Simulation summary

- NaCl-type YP: r²SCAN+rVV10 atomic volume 23 Å³ per atom [expt.: volume 22.69 Å³/atom (diffraction)]
- Ba3YInSb4 in P-1, no. 2: DFT (r2SCAN) atomic volume 39 Å³ per atom
- CuPdP2O7 in Cc, no. 9: r²SCAN+rVV10 atomic volume 12 Å³ per atom
- Sr2Mg3O5 in C2/m, no. 12: DFT (r2SCAN) atomic volume 13 Å³ per atom
- SrIr2O5 in Pbcm, no. 57: r²SCAN+rVV10 atomic volume 12 Å³ per atom
- KFeO2 in Pbca, no. 61: DFT (r2SCAN) atomic volume 15 Å³ per atom [expt.: volume 15.55 Å³/atom (diffraction)]
- Ir3BSb in C2: r²SCAN+rVV10 atomic volume 15 Å³ per atom
- Mg3W5Ag2 in Cmme, no. 67: DFT (r2SCAN) atomic volume 17 Å³ per atom
- Ti2Mn2FeSb in P-3m1, no. 164: DFT (r2SCAN) atomic volume 15 Å³ per atom
- InGa3N4 in Pmc21: DFT (r2SCAN) atomic volume 12 Å³ per atom
- Cd3InCr8AsSe3S12 in Pm, no. 6: DFT (r2SCAN) atomic volume 20 Å³ per atom
- Ag2HfSiO5 in P212121, no. 19: DFT (r2SCAN) atomic volume 13 Å³ per atom
- Mn3Co2Ge5 in C2/m, no. 12: DFT (r2SCAN) atomic volume 14 Å³ per atom
- MgNiZrO4 in P4/nmm, no. 129: r²SCAN+U atomic volume 11 Å³ per atom
- Th2IrTe in P63/mmc, no. 194: r²SCAN+rVV10 atomic volume 29 Å³ per atom
- Mg2FeRuO6 in R3: DFT (r2SCAN) atomic volume 10 Å³ per atom
- Ba2Sr2MnFeTa2O12 in P-4m2, no. 115: DFT (r2SCAN) atomic volume 13 Å³ per atom
- Na2TcPb in F-43m, no. 216, ISPIN = 1: DFT (r2SCAN) atomic volume 20 Å³ per atom
- BaCa3TiAs4 in P-43n: DFT (r2SCAN) atomic volume 28 Å³ per atom
- Fe5Pd in Cmmm, no. 65: DFT (r2SCAN) atomic volume 12 Å³ per atom
- Zn2Ti2O5 in Cmc21: r²SCAN+U atomic volume 11 Å³ per atom
- Cs6LiTl5Sn7 in P1, no. 1: DFT (r2SCAN) atomic volume 41 Å³ per atom
- NbFeB2 in Pnma: DFT (r2SCAN) atomic volume 10 Å³ per atom
- Hf3WN6 in R3, no. 146: DFT (r2SCAN) atomic volume 12 Å³ per atom